- sodium copper zirconium sulfide Na₂Cu₂ZrS₄ (space group #12): SevenNet-0 (machine-learned potential) cell volume per atom 18.8 Å3/atom
- sodium lithium oxide Na₃LiO₂ (space group #115): HSE06 cell volume per atom 12.6 Å3/atom
- titanium selenide Ti₂Se (space group #194), (0001) in-plane biaxial strain of -3.6%: SevenNet-l3i5 (machine-learned potential) cell volume per atom 16.9 Å3/atom [experiment: unstrained Ti2Se (Pnnm): volume = 16.46 Å³/atom (diffraction)]
- strontium tin selenide SrSn₂Se₃ (space group #164): WC cell volume per atom 27.9 Å3/atom
- barium yttrium tantalate (Ba₂YTaO₆) (space group #12): PBEsol cell volume per atom 14.8 Å3/atom
- W₂MoGeC₄ (space group #156), (112̄0) in-plane biaxial strain of -1%: PET-OMat-S (machine-learned potential) cell volume per atom 12.7 Å3/atom
- NbRhSn half-Heusler: r²SCAN cell volume per atom 19.6 Å3/atom [experiment: volume = 19.21 Å³/atom (diffraction)]
- Al₃GaPAs₂Sb (space group #1): r²SCAN cell volume per atom 23.7 Å3/atom
- Ti-Ta-Al compound TiTaAl₂ (space group #65): r²SCAN cell volume per atom 16.3 Å3/atom
- Ag-Cu compound AgCu₅ (space group #123), uniaxial [110] strain of -0.75%: PET-OMAD-S (machine-learned potential) cell volume per atom 12.3 Å3/atom
- SbTe₂ (space group #12): PBEsol cell volume per atom 30.6 Å3/atom
- magnesium zinc selenide Mg₃ZnSe₄ (space group #166): WC cell volume per atom 20.4 Å3/atom
- Au₂Ga₂S₃Se (space group #5): GAM cell volume per atom 24.9 Å3/atom
- Pt-Pd compound PtPd₃ (space group #65): r²SCAN cell volume per atom 15.0 Å3/atom
- barium strontium hafnium oxide BaSrHf₂O₆ (space group #146): PBEsol cell volume per atom 15.1 Å3/atom
- calcium manganese phosphide CaMn₂P₂ (space group #164), uniaxial [0001] strain of +1.5%: TPSS (remark: doubtful) cell volume per atom 16.9 Å3/atom